| crystal | space group | system | method | remark | vacuum work function [eV] | experiment |
|---|---|---|---|---|---|---|
| Sn3S2Te4 | - | atomically thin sheet | SCAN | doubtful | 5.25 | - |
| Zr2CO | P4/mmm | (1 1 0) slab, 4.6 Å thick film | r²SCAN | - | 2.40 | - |
| TiNbSi4 | Pmma | (100) surface, 5.4 Å film | PBEsol | - | 4.59 | - |
| tetragonal WSi2 | - | (0 0 1) slab, 3.9 Å thick film | LDA | - | 4.71 | WSi2 (I4/mmm): work function = 4.7 eV (300 K) |
| LaIrSi3 (lanthanum iridium silicide) | I4mm | (1 0 0) slab, 4.3 Å thick film | PBE | - | 4.13 | - |
| YSc4N5 (yttrium scandium nitride) | C2/m | (1 0 0) slab, 4.6 Å thick film | PBEsol | - | 3.81 | - |
| In2Te2S | - | atomically thin sheet | PBE | - | 5.24 | - |
| C54 TiGe2 | Fddd | (1 0 0) slab, 3.8 Å thick film | PBE | - | 4.09 | - |
| bcc Fe | - | (0 0 1) slab, 12.7 Å thick film | PBEsol | - | 4.04 | work function = 4.4 eV ((001) face, approximate value) |
| CaFe2PAs | I4mm | (1 0 0) slab, 3.8 Å thick film | LDA | doubtful | 4.40 | - |
| TiSnS2Se2 | C2/m | atomically thin sheet, 2-layer | PBE+D3(BJ) | - | 5.86 | - |
| Ta2NbN3 | P-62m | (10-10) surface, 4.5 Å film | optB88-vdW | - | 4.52 | - |
| IrSi (iridium silicide) | P213 | (0 0 1) slab, 9.5 Å thick film | PBE | - | 4.68 | IrSi (Pnma): work function = 5.08 eV (photoemission in UHV) |
| LaY | P3m1 | (11-20) surface, 3.7 Å film | PBE | - | 2.78 | - |
| MoGeSi | I4mm | (110) surface, 11.6 Å film | WC | - | 4.28 | - |
| MoReS4 (molybdenum rhenium sulfide) | C2/m | atomically thin sheet, 2-layer | LDA | - | 4.70 | - |
| Ta | Im-3m | (1 1 1) slab, 5.7 Å thick film | PBEsol | - | 3.74 | work function = 4 eV (bcc, single crystal, (111) face, thermionic emission) |
| Ni3Fe | I4/mmm | (100) surface, 7.1 Å film | PBE | - | 4.65 | - |
| HfWN2 (hafnium tungsten nitride) | P-6m2 | (11-20) slab, 5.5 Å thick film | LDA | - | 3.79 | - |
| RuNiGeSi | P21/m | (0 0 1) slab, 19.4 Å thick film | optB86b-vdW | - | 4.66 | - |
| MnCoAs | P4/nmm | (100) surface, 3.6 Å film | PBEsol | - | 4.56 | - |
| Sc2YN3 (scandium yttrium nitride) | P-3m1 | (10-10) slab, 8.5 Å thick film | PBEsol | - | 3.67 | - |
| Ta2Nb2CN3 | P3m1 | (11-20) slab, 7.5 Å thick film | PBE | - | 4.24 | - |
| D022-TiGa3 | I4/mmm | (1 0 0) slab, 7.5 Å thick film | LDA | - | 4.55 | - |